First-principles data

crystal & space group & case & lab value & functional & remark & result \\
\hline
half-Heusler AuMnSb & - & - & - & DFT-PBE & not the ground state & formation energy 0.04 eV per atom \\
Mg2VFe3O8 & C2/m, #12 & - & - & PBE+U & - & volume 11.1 Å³/atom \\
magnesium silicon nitride (MgSiN2) & R3m, #160 & - & - & MACE-MPA-0 (machine-learned potential) & - & lowest Γ-point phonon frequency excluding acoustic modes (imaginary reported as negative) 179.4 cm⁻¹ \\
HfO2 & Pca21 & - & HfO2 (phase not stated): band gap 5.6 eV & GW (G0W0 from PBE) & - & calculated E_gap 5.89 eV \\
La2CoHfO6 & P4/mmm & - & - & RPBE & doubtful & magnetic moment 0.05 μ_B/atom \\
AlSc2InN4 & I4/mmm & - & - & MACE-MPA-0 (machine-learned potential) & - & arithmetic mean of the Voigt and Reuss shear moduli 129.9 GPa; aggregate Young's modulus Y (VRH) 321.1 GPa; elastic stiffness c11 337.8 GPa; elastic stiffness c12 128.4 GPa; elastic stiffness c13 135.0 GPa; elastic stiffness c33 352.2 GPa \\
InGa2P2Sb & Imm2, #44 & - & - & DFT-PBE & - & volume 25.6 Å³/atom \\
CuO & Fm-3m & - & CuO (C2/c): shear modulus 47 GPa (polycrystal, measured elastic data extrapolated to full density), Young's modulus 125 GPa (polycrystal, measured elastic data extrapolated to full density), Poisson's ratio 0.31 (polycrystal, measured elastic data extrapolated to full density) & DFT-PBEsol & - & electronic DOS in a window of about ±0.4 eV centered on the Fermi energy 0.719 states/eV per atom; arithmetic mean of the Voigt and Reuss shear moduli 41.66 GPa; aggregate Young's modulus Y (VRH) 117.1 GPa; Voigt-Reuss-Hill Poisson ratio ν_VRH 0.406; longitudinal wave velocity of the polycrystalline aggregate 6.016 km s⁻¹; transverse sound velocity vt of the polycrystalline aggregate 2.397 km s⁻¹ \\
BaNCSCl & P21/m, #11 & [010] axis strained uniaxially by +1.5% & unstrained BaNCSCl (P21/m): volume 23.32 Å³/atom (diffraction) & DFT-PBEsol & - & volume 22.2 Å³/atom \\
HfMoN2 & P-3m1, #164 & - & - & PET-OMat-S (machine-learned potential) & - & volume 11.0 Å³/atom \\
ordered Al0.5Ga0.5N & P4/mmm, #123 & - & - & PET-OMat-S (machine-learned potential) & - & bulk elastic modulus 212 GPa \\
zirconium ditelluride (ZrTe2) & P-3m1, #164 & biaxially strained by +1% in the (0001) plane, cell otherwise fixed & - & DFT (LDA) & - & electronic DOS in a window of about ±0.2 eV centered on the Fermi energy 0.334 states/eV per atom; average vF 5.205 10⁵ m/s; energy relative to the unstrained structure 1.749 meV/atom; mean in-plane stress (negative in compression) 0.969 GPa \\
cadmium selenate (CdSeO4) & Cmcm, #63 & - & - & DFT-r2SCAN & - & volume 14.3 Å³/atom \\
IrNi7Si8 & Cm, #8 & - & - & PET-OMat-S (machine-learned potential) & - & volume 12.5 Å³/atom \\
MnZnTe2 & P-3m1, #164 & - & - & DFT-PBE & - & magnetic moment 1.14 μ_B/atom \\
Mg3CuZn2O6 & P3m1, #156 & - & - & MACE-MPA-0 (machine-learned potential) & - & lowest Γ-point phonon frequency excluding acoustic modes (imaginary reported as negative) 54.21 cm⁻¹ \\